* Ta2N (P-31m): GGA-PBE cell volume per atom 13.5 A^3/atom
* A15 tantalum: EAM (force field) cell volume per atom 18.3 A^3/atom; vs experiment: Ta (P-421m): volume 18.34 Å³/atom (diffraction)
* rhombohedral CdHgSSe (R3m, rhombohedral), [0001] axis strained uniaxially by +2.4%: Stillinger-Weber (force field) cell volume per atom 26.7 A^3/atom
* rhombohedral GeSi3 (R3m, rhombohedral), at p = 4 GPa: GFN1-xTB (tight binding) cell volume per atom 21.6 A^3/atom